hexagonal InPt<sub>2</sub> (P6<sub>3</sub>/mmc, no. 194) / DFT (PBEsol) / cell volume per atom: 17 Å³/atom
trigonal Hf<sub>2</sub>S<sub>5</sub>SeSn (P3m1, no. 156), biaxially strained by -3% in the (0001) plane / r²SCAN+D3(BJ) / average electron effective mass: 0.45 m_0
tetragonal C<sub>5</sub>CuN<sub>6</sub>OOs (I4mm, no. 107) / DFT (PBEsol) / formation energy from the elements: 0.3 eV per atom
monoclinic AgAuMo<sub>16</sub> (C2/m, no. 12), uniaxial strain ∥ [100]: +1.6% / EAM (force field) / cell volume per atom: 16 Å³/atom
hexagonal MoSe<sub>2</sub> (P-6m2, no. 187), under 1.5 GPa / DFT-LDA / average electron effective mass: 0.58 m_0; vs lab value: MoSe2 (P63/mmc): electron mass = 0.8 m_e (monolayer)
CuAgSbO3 (Pc), at 2.5 GPa / r²SCAN50+SOC / theoretical E<sub>g</sub>^dir: 5.338 eV
trigonal Fe<sub>6</sub>N<sub>2</sub>Si (P-31m, no. 162), under 15 GPa / SOGGA / cell volume per atom: 10 Å³/atom
rhombohedral Pb<sub>4</sub>S<sub>5</sub>Sn (R-3m, no. 166), applied [11-20]–[1-100] shear of +6.75% / r²SCAN+rVV10 / theoretical energy gap: 0.0 eV; vs lab value: unstrained Pb0.8Sn0.2S (alloy, Pnma): band gap = 1.22 eV (295 K, diffuse reflectance)
cubic Ca<sub>3</sub>Po<sub>4</sub>Sr (Pm-3m, no. 221), biaxially strained by +1.5% in the (110) plane / HSE06 hybrid DFT / theoretical E<sub>g</sub>^dir: 2.124 eV / median optical excitation energy: 5.119 eV / E(ε) − E(0): 4.292 meV atom⁻¹ / average in-plane normal stress (+ tensile, − compressive): 0.880 GPa
tetragonal CrMnPt<sub>6</sub> (P4/mmm, no. 123) / revTPSS / formation energy from the elements: -0.3 eV per atom
La3LuSc2O9 (P3m1), -1% biaxial strain in the (0001) plane / DFT (PBEsol) / E(ε) − E(0): 2.229 meV atom⁻¹ / average in-plane normal stress (+ tensile, − compressive): -2.594 GPa
monoclinic AlAsIn<sub>3</sub>P<sub>3</sub> (Cm, no. 8), biaxially strained by +1.2% in the (010) plane / r2SCAN meta-GGA / cell volume per atom: 25 Å³/atom
orthorhombic CsI<sub>5</sub>NiRb (Imm2, no. 44) / HSE06 hybrid DFT / formation energy from the elements: -1.1 eV per atom
hexagonal FeSi<sub>2</sub> (P6/mmm, no. 191) / DFT (PBEsol) / theoretical energy gap: 0.0 eV; vs lab value: FeSi2 (Cmce): band gap = 0.87 eV (direct, optical absorption)
monoclinic O<sub>9</sub>PbTi<sub>4</sub> (C2, no. 5), cell parameters taken from PbGe<sub>4</sub>O<sub>9</sub> / GW (G₀W₀@HSE06) / theoretical E<sub>g</sub>^dir: 5.180 eV
rhombohedral CrF<sub>6</sub>K (R-3, no. 148), parallel spins / HSE06 hybrid DFT / maximum site-projected spin moment: 0.859 μ_B